Crystal  Symmetry  System  experiment  Theory  Remark  Result
intermetallic Sc3Ir2Zn  #123  -  -  DFT (PBEsol)  -  elastic constant C33 176.8 GPa; elastic constant C44 83.86 GPa; Poisson's ratio (Hill average) 0.281; longitudinal speed of sound in a polycrystal 4.815 km/s; transverse speed of sound in a polycrystal 2.659 km/s; elastic Debye temperature 344.4 K
NpPd3  P63/mmc  -  NpPd3 (Pm-3m): volume = 16.84 Å³/atom (diffraction)  optPBE-vdW  -  volume 18.1 Å³ per atom
hcp Ni  P63/mmc  -3% biaxial strain in the (10-10) plane, other dimensions held  unstrained Ni (Fm-3m): ordered moment = 0.62 μB (for Ni, neutron scattering)  r2SCAN meta-GGA  -  density of states within about 0.2 eV of the Fermi level 1.695 states/eV per atom; mean Fermi velocity 2.315 10⁵ m/s; spin polarisation near the Fermi level -83.52 %; largest spin moment on one atom 0.723 μB; energy relative to the unstrained cell 34.19 meV/atom; mean in-plane stress, positive in tension -17.34 GPa
intermetallic NbWCoAl6  #3  -  -  vdW-DF2  doubtful: it includes the strain energy of another functional's geometry  formation energy -0.17 eV per atom
tantalum tungsten sulfide TaWS5  #15  pressurized to 4.5 GPa  -  r2SCAN meta-GGA  -  volume 20.5 Å³ per atom
Mn2GeBr6  P-31m  P-31m order with 33% unlike pairs  -  PBEsol+SOC  -  net magnetic moment 1.11 μB per atom
Hf4AlC2As  P-6m2  -  -  MACE-MPA-0 (machine-learned potential)  without LO-TO splitting  highest zone-center phonon frequency 437 cm⁻¹
intermetallic SrRuCuZn  #160  -  -  PET-OMat-S (machine-learned potential)  -  volume 21.4 Å³ per atom
CsCl-type FeSi  -  -  -  vdW-DF3-opt2  doubtful: the k-mesh, or the interpolation on it, may be too coarse  density of states within about 0.2 eV of the Fermi level 0.369 states/eV per atom; mean Fermi velocity 1.722 10⁵ m/s
scandium hafnium arsenide ScHf2As  #63  -  -  MACE-MPA-0 (machine-learned potential)  -  shear modulus (Hill average) 44.91 GPa; Young's modulus (Hill average) 116.9 GPa; Poisson's ratio (Hill average) 0.302; longitudinal speed of sound in a polycrystal 4.044 km/s; transverse speed of sound in a polycrystal 2.154 km/s; elastic Debye temperature 262.0 K
ordered Na0.25Li0.75NbO3  #229  -  -  DFT (PBEsol)  -  volume 12.1 Å³ per atom
hafnium cobalt nickel germanide Hf4CoNi3Ge4  #121  ε_biax = +2% in the (001) plane  -  DFT (PBEsol)  -  density of states within about 0.4 eV of the Fermi level 0.665 states/eV per atom; energy relative to the unstrained cell 9.487 meV/atom; mean in-plane stress, positive in tension 4.910 GPa